DFT results

formula	space group	case	theory	B0 [GPa]	observed
LuNiAl	P6̄2m	-	DFT (r2SCAN)	109	-
TlB₃O₅ (thallium triborate)	C2/c	-	r2SCAN+rVV10	77	-
NaTl₄O₂Br	C2/c	-	r2SCAN+rVV10	22	-
hexagonal osmium monoboride	-	spin polarization neglected	DFT (r2SCAN)	374	OsB (P-6m2): bulk modulus = 431 GPa (powder)
Na₃Ni₁₀O₂₀	Pmma	-	r2SCAN+rVV10	75	-
calcite calcium carbonate	R3̄c	-	r2SCAN+rVV10	87	bulk modulus = 76.8 GPa (calcite)
Na₈Li₂₅F₃₃	I4/mmm	-	r2SCAN+rVV10	69	-
GdOs3BeB	P63/mmc	-	DFT (r2SCAN)	233	-
Dy₂WOsB₄	Pmn2₁	-	DFT (PBE)	200	-
CsAg(NO₃)₂	C2/m	-	r2SCAN+rVV10	27	-
EuPt₄B	P6/mmm	-	DFT (PBE)	167	-
BaAgBi	P63/mmc	-	DFT (r2SCAN)	38	-
Cs₂Hg₃S₄	C2/c	spin polarization neglected	r2SCAN+rVV10	17	-
Au₃Cd	I4/mmm	-	DFT (r2SCAN)	131	-
SmNi2Ge2	I4/mmm	-	DFT (PBE)	116	-
Ni2VAl	Fm-3m	-	DFT (r2SCAN)	201	-